According to r²SCAN+rVV10, rhombohedral AsInTeZn (space group R3m, rhombohedral) has a compression modulus of 56 GPa.
According to r²SCAN, the (107) surface plane of tetragonal AlOs2Re2V3W2 (space group I4/mmm, tetragonal) has a surface formation energy of 3.5 J m-2.
According to HSE06, monoclinic Mg2O7Zn5 (space group P21, monoclinic) has a volume per atom of 12 Å3/atom.
According to r²SCAN+rVV10, orthorhombic BaP3SnY (space group Cmcm, orthorhombic) has a density of 4.53 g/cc, a signed distance to the hull of all other phases (positive above) of 102 meV atom⁻¹ and an energy of cohesion of 4.49 eV/atom.
At the r²SCAN level, a neutral vacancy on the nitrogen sublattice (V_{N}) in orthorhombic MnN3Ni8Zn3 (space group Pmmm, orthorhombic) (N-rich regime) shows a formation enthalpy of 0.4 eV.
According to r²SCAN, orthorhombic HgNi2Ti (space group Pmma, orthorhombic) has a volume per atom of 14 Å3/atom.
At the r²SCAN level, monoclinic Al2O4Pb (space group Cm, monoclinic) shows a static ε_r of 29.
At the r²SCAN level, the (001) surface plane of tetragonal Au2Ca5Sb (space group I4/mcm, tetragonal) shows a surface formation energy of 0.6 J m-2.
According to an estimate of Ce³⁺'s light (PBEsol ΔSCF and a learned potential's force constants), orthorhombic Br4CaLiNa (space group Pnma, orthorhombic) has an estimated Stokes shift for trivalent cerium of 0.16 eV and an estimated PL linewidth of each Ce(III) doublet component at T = 300 K of 153 meV.
At the r²SCANh level, Bi4GaGe4O14(AsO4) (space group P-1) shows a calculated energy band gap of 2.8 eV.
At the r²SCAN level, rhombohedral C2O2Ti3 (space group R-3m, rhombohedral) shows a compression modulus of 84 GPa.
According to r²SCAN+rVV10, K2PtSiTe4 (space group I4/mcm) has a ΔH_f of -0.7 eV/atom.
According to r²SCAN+rVV10, Ga3Se2S (space group Cmcm) has a density of 4.68 g/cc, a signed distance to the hull of all other phases (positive above) of 2 meV atom⁻¹ and an energy of cohesion of 3.64 eV/atom.
According to r²SCAN, tetragonal Au3ErSb4Sm2 (space group I-42d, tetragonal) has a compression modulus of 86 GPa.
At the r²SCAN+rVV10 level, orthorhombic As10Cs10Mg7Zn3 (space group Pmm2, orthorhombic) shows a magnetization M of 0.0 μB/atom.
According to r²SCAN+rVV10, tetragonal Cu2MgSiTe4 (space group I-42m, tetragonal) has a volume per atom of 27 Å3/atom.